Computed values

Crystal; Symmetry; experiment; Method; Cell volume per atom [A^3/atom]
MoMg2O4; Fd-3m; -; r2SCAN+U; 11.1
Mg2Cr5C3; Pm; -; r²SCAN; 11.6
Ga3LuO6; P21/c; -; r²SCAN; 11.7
PaZr3Re6Os2; P3m1; -; r²SCAN; 17.6
Bi2GeSe5; C2/c; -; r2SCAN+rVV10; 28.9
BaHg2As2O8; P21/c; -; r²SCAN; 16.8
α-manganese(II) telluride; P63/mmc; volume 25.20 Å³/atom (diffraction); r²SCAN; 24.5
V8La4Li6NaO24; Pmm2; -; r²SCAN; 10.7